Cr4Ru (I4/m) | MACE-MPA-0 (machine-learned potential) | heat of formation 0.1 eV/atom
SrIn2SnO6 (R-3) | r2SCAN | heat of formation -2.1 eV/atom
Sc2GaAl2N5 (R-3m) | LDA (remark: doubtful: it includes the strain energy of another functional's geometry) | heat of formation -1.6 eV/atom
TaNbSe8ICl (P1) | rev-vdW-DF2 | heat of formation -0.6 eV/atom
TlCuSe (P4/nmm) | LDA (remark: doubtful: it includes the strain energy of another functional's geometry) | heat of formation -0.2 eV/atom; vs measured: formation enthalpy -81.37 kJ/mol, or -0.2811 eV/atom (298 K, EMF of cells with a Cu+ solid electrolyte)
CuAlSeTe (Cc) | WC (remark: doubtful: it includes the strain energy of another functional's geometry) | heat of formation -0.4 eV/atom
La4PtAu3Ge8 (Cm) | PET-MAD-S 1.6 (machine-learned potential) | heat of formation -0.8 eV/atom
Ca2Hf3O8 (C2/m) | OFR2 (remark: doubtful: it includes the strain energy of another functional's geometry) | heat of formation -3.5 eV/atom
Ba4Cu3 (C2/m) | r²SCAN+SOC (remark: doubtful: it includes the strain energy of another functional's geometry) | heat of formation 0.1 eV/atom
wurtsalt ZnZrN2 | SCAN+rVV10 (remark: doubtful: it includes the strain energy of another functional's geometry) | heat of formation -1.2 eV/atom
In4Ga2PAs5 (Pm) | SG4 | heat of formation -0.2 eV/atom
CsAuH3 (I4/mmm) | r2SCAN | heat of formation -0.3 eV/atom
B5P2AsBi2 (P1) | HSE06 | heat of formation 0.2 eV/atom
MgZnVO4 (Imma) | BEEF-vdW (remark: doubtful: it includes the strain energy of another functional's geometry) | heat of formation -2.2 eV/atom
CaInGe (P6_3/mmc) | LDA | heat of formation -0.5 eV/atom
TiRh8 (I4/mmm) | PBEsol | heat of formation -0.3 eV/atom
Mo5WFe2S8 (P1) | HSE06 (remark: doubtful: it includes the strain energy of another functional's geometry) | heat of formation -0.7 eV/atom
Co5Pd4Ni (P3m1) | HSE06 (remark: doubtful: the cell isn't fully relaxed) | heat of formation -0.1 eV/atom
FeMo5Co (Amm2) | r2SCAN | heat of formation 0.2 eV/atom
alpha-spodumene (LiAlSi2O6) | SevenNet-l3i5 (machine-learned potential) | heat of formation -2.8 eV/atom; vs measured: formation enthalpy -3055 kJ/mol (α-spodumene)
TcP3 (Pnma) | PET-OMat-S (machine-learned potential) | heat of formation -0.5 eV/atom
ZrBi (P4/nmm) | LDA (remark: doubtful: it includes the strain energy of another functional's geometry) | heat of formation -0.4 eV/atom
Sc6Sn2N (Fm-3m) | r2SCAN | heat of formation -0.9 eV/atom
In2BiTe (Cmcm) | PBEsol | heat of formation -0.1 eV/atom